Computed values

GGA-PBEsol predicts that LaMg2Ag4 in I4/mmm has a V/N of 20.2 Å^3/atom.
HSE06 predicts that Ga3Al2Sb5 in I-4m2 has a computed E<sub>g</sub> (direct) of 1.118 eV. Experimentally, Al0.4Ga0.6Sb (alloy, F-43m) has a band gap of 1.16 eV (300 K, cast ingot, p-type 8.6e17 to 2.8e18 cm-3, optical).
MACE-MPA-0 (machine-learned potential) gives CsBeAs in P-6m2, no. 187 a C<sub>44</sub> of 21.26 GPa, a Poisson's ratio (Voigt–Reuss–Hill average) of 0.208, a longitudinal wave velocity of the polycrystalline aggregate of 4.253 km/s, an aggregate shear-wave velocity V<sub>S</sub> of 2.582 km/s and a θ<sub>D</sub> from elastic constants of 283.0 K.
PET-OMat-S (machine-learned potential) gives InAl2NAs2 in P3m1 (-1% biaxial strain in the (0001) plane) a V/N of 20.4 Å^3/atom.
r²SCAN gives ScAl3N4 in Amm2 a V/N of 11.4 Å^3/atom.
GGA-PBEsol predicts that AlInGaAsP<sub>2</sub> in C222<sub>1</sub>, no. 20 has a computed bandgap of 1.21 eV.
GGA-PBEsol predicts that InGa<sub>3</sub>P<sub>3</sub>As in P3m1, no. 156 has a ΔE<sub>f</sub> of -0.30 eV per atom.
HISS predicts that CePdBi in P6<sub>3</sub>/mmc, no. 194 (using the CePdSb cell parameters) has a net magnetic moment μ of 0.34 μB/atom.
r²SCAN gives Mg3HgSe4 in P-43m (+1.6% biaxial strain in the (111) plane) a total energy per atom referenced to zero strain of 3.719 meV per atom and an average in-plane stress (tensile positive) of 1.384 GPa.
r²SCAN predicts that Nb<sub>10</sub>SnPb in C2/m, no. 12 (under uniaxial strain of -2.25% in the [100] direction) (remark: without LO-TO splitting) has an ω<sub>max</sub>(Γ) of 253 cm⁻¹.
r²SCAN gives CuHg<sub>2</sub>InTe<sub>4</sub> in Cm, no. 8 (remark: without LO-TO splitting) an ω<sub>max</sub>(Γ) of 166 cm⁻¹.
PBE0-1/3 gives As2Te5 in Fdd2 a computed E<sub>g</sub> (direct) of 2.464 eV.
r²SCAN+D3(BJ) gives LaY<sub>3</sub>TeSe<sub>3</sub>At<sub>4</sub> in Cm, no. 8 a ΔE<sub>f</sub> of -1.86 eV per atom.
MACE-MPA-0+D3(BJ) (machine-learned potential) gives RbNbS<sub>2</sub> in P-6m2, no. 187 a V/N of 21.0 Å^3/atom.
PET-OMat-S (machine-learned potential) predicts that GaIn<sub>3</sub>As<sub>3</sub>Sb in Cm, no. 8 has a ΔE<sub>f</sub> of -0.22 eV per atom.
GGA-PBEsol predicts that CsGaAsH in P3m1, no. 156 has a V/N of 23.8 Å^3/atom.
r²SCAN gives SiO<sub>2</sub> in Pnma, no. 62 a crystal density of 3.959 g cm⁻³, an average nearest-neighbor distance ⟨d<sub>NN</sub>⟩ of 1.763 angstrom, a lattice constant a of 8.662 angstrom, a lattice parameter b of 2.670 angstrom, a unit cell dimension c of 4.359 angstrom and a mean distance between the silicon site and the 7 closest atoms of 1.909 angstrom. When SiO2 (amorphous, fused quartz glass) is measured, the density is 2.2 g/cm³ (293 K).
SevenNet-0 (machine-learned potential) predicts that Cs<sub>2</sub>AuCuSe<sub>2</sub> in C2/m, no. 12 (remark: without LO-TO splitting) has an ω<sub>max</sub>(Γ) of 256 cm⁻¹.
HSE06 gives YCo<sub>2</sub>P<sub>2</sub> in Fmmm, no. 69 a computed bandgap of 0.00 eV.
r²SCAN predicts that Mn<sub>3</sub>Si in Pm-3n, no. 223 (using the Mo<sub>3</sub>Si cell parameters) has a computed bandgap of 0.00 eV. Measurements on unstrained Mn3Si (Fm-3m) find a band gap of 0 eV (metallic, no gap).
LDA predicts that TaCr<sub>2</sub>N in Cmmm, no. 65 has a N(E) within ~0.2 eV of E<sub>F</sub> of 0.744 states/eV per atom and a Fermi-surface average of v<sub>F</sub> of 3.017 10⁵ m/s.
optB88-vdW predicts that spinel MgV2O4 in Fd-3m (remark: not the ground state) has a N(E) within ~0.4 eV of E<sub>F</sub> of 0.635 states/eV per atom, a near-E<sub>F</sub> spin polarization of 77.63 % and a maximum local spin moment of 1.753 μB. When MgV2O4 (Fd-3m) is measured, the ordered moment is 0.47 μB (for V, the component along c, at a low temperature, by neutron diffraction, on a single crystal).
PET-OMAD-S (machine-learned potential) gives La2YFe3Si6 in C2/m (+1.12% shear strain between [100] and [010]) a total energy per atom referenced to zero strain of 0.110 meV per atom and a shear stress τ of 0.497 GPa.
r²SCAN gives wakefieldite (YVO<sub>4</sub>) a VRH shear modulus G of 53.34 GPa, an E<sub>VRH</sub> of 142.1 GPa, a C<sub>11</sub> of 254.9 GPa, a C<sub>12</sub> of 50.88 GPa, a C<sub>13</sub> of 88.97 GPa and a C<sub>33</sub> of 319.2 GPa. Experiment gives it a Young's modulus of 133 GPa, a C11 of 244.5 GPa (zircon, 300 K, ultrasonic), a C12 of 48.9 GPa, a C13 of 81.2 GPa and a C33 of 313.7 GPa (zircon, 300 K, ultrasonic).